Simulation summary

- KMgCl3 (Pm-3m, no. 221): r2SCAN0 average volume per atom 24.3 A^3/atom
- CsC8P (C2/m): r2SCAN+rVV10 average volume per atom 17.3 A^3/atom
- defect chalcopyrite ZnGa2Se4 (I-4, no. 82): r²SCAN average volume per atom 24.2 A^3/atom
- CaGa3N3 (P3m1): r²SCAN average volume per atom 12.7 A^3/atom
- Ta6Nb4W2Au3 (Cmmm, no. 65): r²SCAN average volume per atom 17.6 A^3/atom
- KYCo2O5 (P4/mmm, no. 123): r2SCAN+U average volume per atom 12.1 A^3/atom
- Y2Ni17 (C2/m): PBE average volume per atom 12.7 A^3/atom
- KB5O7(OH)2·H2O (P21/c): r2SCAN+rVV10 average volume per atom 9.7 A^3/atom [measured: volume = 10.09 Å³/atom (293 K, diffraction)]